Calculated properties

formula, space group, case, lab value, theory, remark, result
CdCuAg4, C2/m, -, -, PET-MAD-S 1.6 (machine-learned potential), -, volume 16.8 Å³ per atom
ZrCo2P2, P-3m1, at 3 GPa, -, r²SCAN, -, lowest Γ-point phonon frequency excluding acoustic modes (imaginary reported as negative) 176.4 1/cm
Rh2Zn4GeSi, P-6m2, -, -, MACE-MPA-0 (machine-learned potential), -, volume 15.2 Å³ per atom
K2RbSc3S6, Cm, -, -, PBEsol, -, total (electronic + ionic) dielectric constant 14.4
YNi2SiP, I4mm, -, -, LDA, -, DOS within ~0.2 eV of EF 0.427 states/eV per atom
MgCd3Se4, Cm, -, -, r²SCAN, -, average distance from Cd to its 4 nearest neighbors 2.655 Å; average distance from Mg to its 4 nearest neighbors 2.584 Å
gold monosulfide, C2/m, (100) in-plane biaxial strain of -1.5%, -, r2SCAN+D3(BJ), -, total energy per atom referenced to zero strain 2.551 meV/atom; mean biaxial stress (tension positive) -1.244 GPa
ideal β-cristobalite germania, Fd-3m, -, "GeO2 (rutile, P42/mnm): band gap = 4.68 eV (10 K, optical absorption)", evGW0@r2SCAN, -, calculated bandgap 7.11 eV
TiPt2S6, C2/m, -, -, LDA, -, harmonic mean of the directional hole effective masses 1.100 m0
Cs2PoBrCl5, I4mm, -, -, r²SCAN, -, crystal density 3.910 g/cm³; mean NN distance 2.893 Å; cell parameter a 7.626 Å; lattice parameter c 10.69 Å; average distance from Br to the nearest atom 2.761 Å; average distance from Cl to the nearest atom 2.615 Å
CdMg3ZnSTe4, Cm, -, -, r²SCAN, -, formation enthalpy -0.93 eV per atom
Sr2LaTaO6, R-3, -, -, LDA, -, me* 0.65 m0
Sr3ZnN2O, P4/mmm, -, -, TM, -, formation enthalpy -1.22 eV per atom
Ti2InC MAX phase, -, -1.5% [0001] uniaxial strain, -, PET-OMat-S (machine-learned potential), without LO-TO splitting, ω_max(Γ) 634 1/cm
TiPt2S3Se3, P3m1, -, -, HISS, -, calculated bandgap 0.99 eV
Mg3Zn4S5Se2, R3m, -, -, PBEsol+D3, -, harmonic mean of the directional hole effective masses 0.654 m0
K2NaP, F-43m, -, -, PBEsol, -, volume 26.5 Å³ per atom
K2TeSe3, Cc, -, -, HSE06, -, calculated bandgap 2.65 eV
LaSb2O4I, P4/mmm, -, -, HSE06, -, calculated bandgap 1.29 eV
InGa2AlSb4, R3m, -, -, r²SCAN, -, calculated bandgap 0.23 eV
Li3PTeSe3, Cm, -, -, M08-SO, -, calculated bandgap 4.49 eV
WMo3SSe7, P3m1, at 3 GPa, -, rVV10, without LO-TO splitting, ω_max(Γ) 416 1/cm
Ca3Sn2PbTe6, C2/m, -, -, r²SCAN, without LO-TO splitting, ω_max(Γ) 162 1/cm
Fe2Al3Ga, C2, (001) in-plane biaxial strain of -1%, -, CHGNet 0.3.0 (machine-learned potential), -, volume 12.9 Å³ per atom